Calculated properties

Within PBE, a sheet of GeBi2STe3 is found to have a theoretical minimum direct band gap of 0.513 eV. Within r2SCAN, Na2 O3 Zn2 in #96 ((100) plane strained biaxially by -1%) is found to have a theoretical minimum direct band gap of 1.814 eV. Within HSE06@PBE, cubic CaZrO3 in #221 (initial space group Cmmm) is found to have a theoretical minimum direct band gap of 5.635 eV. Within PBEsol, Al1 Cu2 In1 Se4 in #82 (+3% uniaxial strain parallel to [100]) is found to have a theoretical minimum direct band gap of 0.219 eV. As measured, O6 Sr2 Ta1 Y1 (P21/c) at ambient pressure has a band gap of 4.7 eV (powder, diffuse reflectance). O6 Sr2 Ta1 Y1 in #123 (under an applied pressure of 12 GPa) was studied in PBE, where its theoretical minimum direct band gap equals 0.531 eV. As measured, La2 O3 (C-form, Ia-3) has an optical gap of 5.6 eV (film, onset of strong absorption, UV absorption edge). Within GW (G₀W₀@PBE), La2 O3 in #164 ((10-10) plane strained biaxially by +2.4%) is found to have a theoretical minimum direct band gap of 5.472 eV. Within HSE06@PBE, C4 Si3 Sn1 in #38 (-1.6% uniaxial strain parallel to [100]) is found to have a theoretical minimum direct band gap of 2.026 eV. Within mBJ, Pb2ZrTiO6 in P4/mmm (on the lattice of Ba2ZrTiO6) is found to have a theoretical minimum direct band gap of 2.412 eV. Measurements on CdS (F-43m) find a band gap of 2.4 eV (zincblende, 300 K, direct). Within GLLB-SC, hawleyite (CdS) is found to have a theoretical minimum direct band gap of 2.356 eV. As measured, unstrained BeSe (zincblende, F-43m) has a smallest direct gap of 5.5 eV (direct gap at zone centre). Within GW (G₀W₀@PBEsol), zinc-blende BeSe in F-43m (-1% uniaxial strain along [110]) is found to have a theoretical minimum direct band gap of 5.699 eV. Within PBE, Ag1 Al1 K4 Sn2 in #12 is found to have a theoretical minimum direct band gap of 0.539 eV. Within PBEsol, Al1 Ga1 In4 P6 in #8 (-3% uniaxial strain parallel to [100]) is found to have a theoretical minimum direct band gap of 1.005 eV.